Simulation summary

- O4 P1 Sc1 (space group Cmcm): LDA volume 11.2 A^3/atom; vs experiment: O4 P1 Sc1 (I41/amd): volume = 10.43 Å³/atom (diffraction)
- Br4 Cl4 Cu2 In3 Tl1 (space group Amm2): PET-OMAD-S (machine-learned potential) volume 25.1 A^3/atom
- Hg1 Se2 Te2 Zn3 (space group Amm2): MACE-MPA-0 (machine-learned potential) volume 28.5 A^3/atom
- CaMgC3 (space group Pmn21): PET-MAD-S 1.6 (machine-learned potential) volume 14.6 A^3/atom
- Al2 Ca1 Mg5 (space group C2/m): HSE06 volume 23.4 A^3/atom
- Cd1 S1 (space group R3m): Stillinger-Weber (force field) volume 24.8 A^3/atom; vs experiment: Cd1 S1 (F-43m): volume = 24.81 Å³/atom (diffraction)
- Al1 Cd1 Mg1 Sc1 (space group I4/mmm): PBEsol volume 19.7 A^3/atom
- Ag2 Au4 Cd3 (space group C2/m): PBEsol volume 17.7 A^3/atom